crystal, symmetry, system, theory, remark, result, experiment
tetragonal NaRbSeO4, I-4, -, DSH, -, calculated direct band gap 9.382 eV, -
monoclinic SbSBr (antimony sulfide bromide), C2/m, 8 GPa, rVV10, without LO-TO splitting, highest phonon wavenumber at q = 0 (without LO–TO splitting) 324 cm^-1, -
hexagonal AsSCl, P6_3mc, -, PET-MAD-S 1.6+D3(BJ) (machine-learned potential), -, mean atomic volume 22.3 A^3/atom, -
chalcopyrite ZnGeAs2, I-42d, -1% uniaxial strain along [100], SevenNet-0 (machine-learned potential), without LO-TO splitting, highest phonon wavenumber at q = 0 (without LO–TO splitting) 227 cm^-1, unstrained ZnGeAs2 (I-42d): highest zone-centre phonon = 276 cm⁻¹ (room-temperature micro-Raman)